Calculated properties

Compound & Space group & Functional & Remark & Mean atomic volume [Å³ per atom] & experiment \\
\hline
Sc8Te & P-62m & r2SCAN meta-GGA & - & 24 & - \\
beta-Y2Si2O7 & C2/m & SevenNet-0 (machine-learned potential) & - & 13 & volume = 12.92 Å³/atom (280 K, diffraction) \\
cubic Fe$_{3}$HgC & #221 & DFT (PBE) & - & 12 & - \\
SnCd2Se2Te & P3m1 & DFT (PBEsol) & - & 25 & - \\
In4AlGa3S2Se6 & P3m1 & PBE+D3(BJ) & - & 26 & - \\
rhombohedral CaSiGe & #160 & PET-OMat-S (machine-learned potential) & - & 23 & - \\
monoclinic Cu$_{2}$InAlO$_{4}$ & #12 & DFT (PBE) & - & 12 & - \\
hexagonal Sc$_{2}$CO & #187 & MACE-MPA-0 (machine-learned potential) & - & 14 & - \\
hexagonal hafnium nitride & #194 & SevenNet-l3i5 (machine-learned potential) & - & 12 & HfN (Fm-3m): volume = 11.53 Å³/atom (diffraction) \\
cubic Mn$_{3}$InC & #221 & r2SCAN meta-GGA & doubtful & 14 & - \\
monoclinic Nb$_{2}$W$_{3}$ & #12 & DFT (PBEsol) & - & 16 & - \\
Cu2ZnSiSe4 & I-4 & PET-OMAD-S (machine-learned potential) & - & 21 & - \\
Pt2Si & P-62m & PET-OMAD-S (machine-learned potential) & - & 14 & Pt2Si (I4/mmm): volume = 15.49 Å³/atom (diffraction) \\
orthorhombic BaSc$_{2}$ZrO$_{6}$ & #26 & MACE-MPA-0 (machine-learned potential) & - & 13 & - \\
trigonal Sn$_{2}$GeSi$_{9}$ & #157 & MACE-MPA-0 (machine-learned potential) & - & 23 & - \\
trigonal ordered Ga$_{0.5}$Al$_{0.5}$N & #156 & PET-MAD-S 1.6 (machine-learned potential) & - & 11 & - \\
orthorhombic Fe$_{5}$PtNi$_{4}$ & #47 & MACE-MPA-0 (machine-learned potential) & - & 12 & - \\
monoclinic AgAl & #10 & EAM (force field) & doubtful: it relaxed to a cell whose proportions differ from the given one's by over 8% & 17 & AgAl (R-3m): volume = 17.18 Å³/atom (diffraction) \\
cubic MnCo$_{3}$ & #221 & DFT (PBE) & doubtful: the run may have ended in a false, metastable or unconverged electronic or spin state & 10 & - \\
bcc molybdenum & - & DFT (PBEsol) & - & 15 & volume = 15.59 Å³/atom (diffraction) \\
Cd2Mg3Hg5S8TeSe & Pm & MACE-MPA-0 (machine-learned potential) & - & 27 & - \\
Nb3C2 & P4/mbm & DFT (PBEsol) & - & 12 & - \\
PdAu2 & I4/mmm & DFT (PBE) & - & 17 & - \\
tetragonal Cs$_{2}$PbGeBr$_{6}$ & #87 & DFT (PBE) & - & 39 & - \\
tetragonal NaZnP & #129 & PBE+D3 & - & 18 & - \\
monoclinic TiW$_{2}$SnS$_{8}$ & #12 & r2SCAN meta-GGA & - & 21 & - \\
tetragonal Sn$_{2}$GeC & #115 & DFT (PBEsol) & - & 22 & - \\
tetragonal tungsten disilicide & #139 & DFT (PBE) & - & 14 & volume = 13.48 Å³/atom (diffraction) \\
α-quartz silica & #154 & SevenNet-0+D3(BJ) (machine-learned potential) & - & 13 & volume = 12.58 Å³/atom (diffraction) \\
rhombohedral KYS$_{2}$ & #166 & PET-MAD-S 1.6 (machine-learned potential) & - & 26 & volume = 25.54 Å³/atom (293 K, diffraction) \\
monoclinic ordered Hf$_{0.5}$Zr$_{0.5}$Cl$_{4}$ & #3 & PET-OMAD-S+D3(BJ) (machine-learned potential) & - & 25 & - \\
rhombohedral Co$_{3}$NiO$_{6}$ & #146 & DFT (PBE) & - & 9 & - \\